Simulation summary

- (100) Fr4OCl2 surface (space group I4/mmm), 14.5 Å thick: N12 electron affinity (EA) 1.49 eV
- Bi2SbGaTe6 (space group Pm), sheet, 1 layer: MS-B86bl electron affinity (EA) 4.72 eV
- (100) CdCs2GeTe4 surface (space group I-42m), 4.5 Å thick: r²SCAN+D3(BJ) electron affinity (EA) 3.51 eV
- SrTe (space group P63/mmc), (10-10) surface, 15.9 Å film: LDA electron affinity (EA) 3.62 eV; vs observed: SrTe (Fm-3m): electron affinity = 2.4 eV (temperature dependence of conductivity and thermionic emission)
- (0001) CoMgO3 surface (space group R-3), 18.0 Å thick: HSE03 electron affinity (EA) 7.73 eV
- (010) SnGe5 surface (space group P21/m), 8.2 Å layer with hydrogen surface passivation: MS0 electron affinity (EA) 3.46 eV
- GeS, ultrathin sheet: WC electron affinity (EA) 3.39 eV
- HfPtS3Se, sheet: r²SCAN (remark: doubtful) electron affinity (EA) 5.28 eV
- CdHg2S3 (space group Imm2), (100) surface, 10.4 Å film: MS-B86bl electron affinity (EA) 4.52 eV
- (11-20) HgCd4Se5 surface (space group R3m), 6.5 Å thick: MGGAC electron affinity (EA) 3.99 eV
- (010) CdAg2SiSeTe3 surface (space group Cm), 8.8 Å thick: HISS+SOC electron affinity (EA) 4.13 eV
- TiSe2 (space group P-3c1), sheet, 1 layer: rev-vdW-DF2 electron affinity (EA) 5.54 eV
- (010) NaC surface (space group Immm), 8.1 Å thick: HLE17 electron affinity (EA) 2.13 eV
- SbSeCl (space group P21/m), ultrathin sheet, 2 ML: HSE12s electron affinity (EA) 4.95 eV
- (110) AuRbC2 surface (space group P4/mmm), 9.5 Å thick: r²SCAN electron affinity (EA) 2.54 eV
- (010) AlInSe2 surface (space group C2/c), 12.1 Å thick: LDA electron affinity (EA) 5.36 eV
- PbCd3Se2Te2 (space group Amm2), (010) surface, 5.0 Å film: LDA electron affinity (EA) 4.49 eV
- dehydroxylated pyrophyllite (Al2Si4O11), ultrathin sheet, 2 ML: r²SCAN+D3(BJ) electron affinity (EA) 2.22 eV
- MnO2 (space group Fd-3m), (001) surface, 4.0 Å film: vdW-DF2 (remark: not the ground state) electron affinity (EA) 5.91 eV; vs observed: MnO2 (β, P42/mnm): electron affinity = 5.29 eV (pyrolytic, n-type, high vacuum after heat treatment)
- (110) Mg2SSe surface (space group I-42d), 12.3 Å thick: GAM electron affinity (EA) 3.15 eV
- GeSi5 (space group P21/m), (001) surface, 9.5 Å film, hydrogen-capped: HISS electron affinity (EA) 3.39 eV
- (010) WSrBa2O6 surface (space group C2/m), 9.0 Å thick: rMS-RPBEl electron affinity (EA) 2.18 eV
- (11-20) HgCd4S4Se surface (space group R3m), 4.2 Å thick: HISS+SOC electron affinity (EA) 3.57 eV
- (11-20) HfPbO3 surface (space group R-3), 11.3 Å thick: rev-vdW-DF2 electron affinity (EA) 2.78 eV